At the revTPSS level, Mg₃Pd₃As₄ in P4̄3m (remark: doubtful: it includes the strain energy of another functional's geometry) shows a formation energy of -0.25 eV per atom.
At the LDA level, Au₃AgSb in P2/m (on the lattice of Au3InSb) shows a calculated band gap of 0.00 eV.
At the LDA level, Co₂CS in Pmn2₁ shows a density of states within about 0.2 eV of the Fermi level of 0.773 states/eV per atom.
According to PET-MAD-S 1.6 (machine-learned potential), TiGeC₂ in P6₃mc has a volume of 12.6 Å³ per atom.
At the r²SCAN level, Heusler MnCo₂Ge shows an elastic Debye temperature of 510.4 K.
At the PBEsol level, BaSrHfSnO₆ in F4̄3m shows a lattice constant a of 8.212 Å, a density of 7.413 g/cm³, a mean distance to the nearest neighbour of 2.222 Å, a shortest distance from O to its first shell of neighbours of 2.051 Å and a longest distance from O to its first shell of neighbours of 2.055 Å.
According to r²SCAN, Ba₄InNbO₈ in C2/m (at 3 GPa) (remark: doubtful) has an electron effective mass of 2.33 electron masses.
At the PBE level, Hf₂Au in I4/mmm (-1.5% biaxial strain in the (001) plane) shows a density of states within about 0.2 eV of the Fermi level of 0.367 states/eV per atom, a mean Fermi velocity of 5.055 10⁵ m/s, an energy relative to the unstrained cell of 4.452 meV/atom and a mean in-plane stress, positive in tension of -2.354 GPa.
At the optB88-vdW level, WN in P63mc shows a density of states within about 0.2 eV of the Fermi level of 0.668 states/eV per atom and a mean Fermi velocity of 3.997 10⁵ m/s.
At the AM05 level, alpha-MnSO₄ (spins alternating (001) planes) shows a magnetic moment of 0.00 μB per atom.
At the PET-OMat-S (machine-learned potential) level, SiWO5 in Amm2 shows a highest zone-centre vibration of the computed cell of 931.0 cm⁻¹.
At the PBE+D3 level, ordered ZnS₀.₈Se₀.₂ in R3m (+1% uniaxial strain along [0001]) shows a calculated smallest direct gap of 1.887 eV.
According to mBJ, ordered Hf₀.₅Zr₀.₅O₂ in Pmmn has a calculated band gap of 5.29 eV.
According to WC, Zn₂HfSiO₆ in R3 has a volume of 10.0 Å³ per atom.
According to r²SCAN, Sr₂ZrRuO₆ in P4/mbm (-1% uniaxial strain along [110]) has a density of states within about 0.4 eV of the Fermi level of 0.348 states/eV per atom.
According to PBEsol, GaAlAs2 in Cm has a calculated band gap of 1.11 eV.
According to PET-OMAD-S (machine-learned potential), In₄Ga₂P₅As in Pm (+2% biaxial strain in the (100) plane) has a volume of 24.4 Å³ per atom.
At the LDA level, TaSbO₅ in I4mm (at 12 GPa) shows a calculated band gap of 1.87 eV.
According to HSE06@PBE, HfPtSi in F4̄3m (+3% uniaxial strain along [001], other dimensions held) has a calculated band gap of 1.34 eV.
At the SevenNet-l3i5 (machine-learned potential) level, Te in Pm3̄m shows a bulk modulus of 46 GPa. In the lab, Te (P3121) shows a bulk modulus of 23 GPa (298 K).
At the PET-OMat-S (machine-learned potential) level, TiCoSi in P-62m shows a volume of 13.0 Å³ per atom.
At the PBEsol level, KSrCO₃F in P6̄m2 (+1.5% uniaxial strain along [0001]) shows a volume of 16.1 Å³ per atom. In the lab, unstrained KSrCO3F (P-6m2) shows a volume of 16.07 Å³/atom (293 K, diffraction).
At the PBEsol0 level, FeSi-type RuSi in P2₁3 (at 1.5 GPa) (remark: doubtful: the step to a band edge, which was taken from another method's bands, may not hold here) shows a calculated band gap of 1.34 eV. In experiments on RuSi (P213) at ambient pressure, the band gap is 0.31 eV (activated resistivity).
At the r²SCAN level, AgCu₄NiSn₂ in Pm (+1.6% biaxial strain in the (010) plane) shows a volume of 14.8 Å³ per atom.